First-principles data

At the r²SCAN level, tetragonal RbMgSb (space group P4/nmm, tetragonal) shows an elastic stiffness coefficient c13 of 12.92 GPa, an elastic stiffness coefficient c33 of 31.91 GPa, an elastic stiffness coefficient c44 of 9.12 GPa, a Poisson's ratio (Hill) of 0.244, a longitudinal sound velocity v_l (polycrystalline) of 3.311 km/s and an aggregate shear-wave velocity V_S of 1.925 km/s. According to r²SCAN, triclinic In3Ga3NP4As (space group P1, triclinic) has a V/N of 21 Å3/atom. At the r²SCAN level, tetragonal BaCu3Si (space group P4/nmm, tetragonal) shows a ρ_calc of 6.233 g/cm3, an avg. NN distance r_NN of 2.578 angstrom, a lattice parameter a of 6.212 angstrom, a unit-cell edge length c of 4.917 angstrom and an average distance from the Cu site to its first coordination shell of 2.410 angstrom. According to PBEsol, D019 Fe3Ga (biaxially strained by +3% in the (0001) plane) has a density of states N(E) averaged over approximately E_F ± 0.2 eV of 0.693 states/eV per atom, a spin polarization near the Fermi level of -12.25 %, a largest atomic spin magnetic moment of 2.176 μ_B, a magnetocrystalline anisotropy energy E_MCA (positive favors an easy axis) of -0.170 meV/atom, a uniaxial magnetocrystalline anisotropy constant K_u (positive for easy axis) of -2.267 MJ/m³ and an atomic orbital magnetic moment (most magnetic element) of 0.052 μ_B. When unstrained Fe3Ga (Fm-3m) is measured, the ordered moment is 1.5 μB (for Fe, 298 K, site A). According to r2SCAN+rVV10, tetragonal CsKTl2Se4 (space group I4, tetragonal) (remark: doubtful: it includes the strain energy of another functional's geometry) has a ΔH_f of -0.8 eV per atom. According to r2SCAN+rVV10, monoclinic C18H16S2 (space group P2_1/c, monoclinic) (pressure: 3 GPa) (remark: doubtful) has a directionally averaged hole effective mass (harmonic mean) of 2.756 m_e. At the HSE06 level, tetragonal BaLaSe2F (space group P4/nmm, tetragonal) shows a calculated electronic band gap of 1.0 eV. At the HSE06 level, tetragonal Sn3Ge3Se5Te (space group P4mm, tetragonal) (biaxially strained by +1.6% in the (001) plane) shows a calculated electronic band gap of 0.5 eV. According to r²SCAN, rhombohedral ordered Ta0.5Nb0.5Mo6 (space group R-3, rhombohedral) (biaxially strained by -0.75% in the (0001) plane) has a V/N of 16 Å3/atom. At the rev-vdW-DF2 level, monoclinic NbWSe5 (space group P2_1/m, monoclinic) shows an avg. NN distance at the W site (6 neighbors) of 2.597 angstrom. According to rVV10, W2NbSe4Te2 (space group P3m1) has a calculated electronic band gap of 0.0 eV. According to r²SCAN, ZrGeSiN4 (space group Imma) (-0.5% biaxial strain in the (001) plane) has a V/N of 11 Å3/atom. At the WC level, trigonal ZrTaNb (space group P3m1, trigonal) (biaxially strained by -3.6% in the (0001) plane) shows a V/N of 18 Å3/atom. At the PBEsol+D3(BJ) level, monoclinic Ba2Si3O8 (dibarium trisilicate) (space group P2_1, monoclinic) (biaxially strained by +0.75% in the (001) plane) shows a V/N of 15 Å3/atom. Experimentally, unstrained Ba2Si3O8 (P21) has a volume of 15.67 Å³/atom (diffraction). At the r²SCAN level, monoclinic VSnTeS2Se (space group Cm, monoclinic) (with the lattice vectors of NbSnTeS2Se) shows a density of states N(E) averaged over approximately E_F ± 0.4 eV of 0.461 states/eV per atom, a spin polarization near the Fermi level of 42.24 % and a largest atomic spin magnetic moment of 1.409 μ_B. According to PBEsol, tetragonal Co8Ga (space group I4/mmm, tetragonal) has a V/N of 11 Å3/atom.